First-principles data

compound	space group	system	method	remark	result	experiment
hexagonal HfB2	-	-0.8% uniaxial strain along [0001]	r²SCAN	-	resistivity at 300 K 4.9 μΩ cm	unstrained HfB2 (P6/mmm): resistivity = 10 μΩ cm
BeTe	F-43m, #216	at 2 GPa	GGA-PBEsol	without LO-TO splitting	top optical phonon 492 cm⁻¹	BeTe (F-43m): highest zone-centre phonon = 461 cm⁻¹ (film, Raman scattering)
TiTaW2	Cmm2, #35	-	r²SCAN	-	Poisson's ratio (Hill average) 0.368; longitudinal speed of sound in a polycrystal 4.502 km/s; transverse speed of sound in a polycrystal 2.057 km/s; elastic Debye temperature 270.8 K	-
TiTaCu2	Pmmm, #47	-	PET-OMat-S (machine-learned potential)	-	volume 14.7 Å³ per atom	-
B3N2As	I-4m2, #119	+1.6% biaxial strain in the (001) plane	GGA-PBEsol	-	shear modulus (Hill average) 212.2 GPa; Young's modulus (Hill average) 488.2 GPa; elastic constant C11 510.2 GPa; elastic constant C12 52.76 GPa; elastic constant C13 122.6 GPa	-
CsCl-type YZn	-	+1% biaxial strain in the (001) plane	GGA-PBEsol	-	volume 22.0 Å³ per atom	unstrained YZn (Pm-3m): volume = 22.56 Å³/atom (diffraction)
Cu2O	Pn-3m	+1.5% uniaxial strain along [001]	rigid-ion Morse (force field)	-	energy relative to the unstrained cell -0.112 meV/atom; uniaxial stress, positive in tension -0.187 GPa	-
W7Mo	P-4m2	-	DFT-LDA	doubtful: it includes the strain energy of another functional's geometry	energy of formation 0.10 eV per atom	-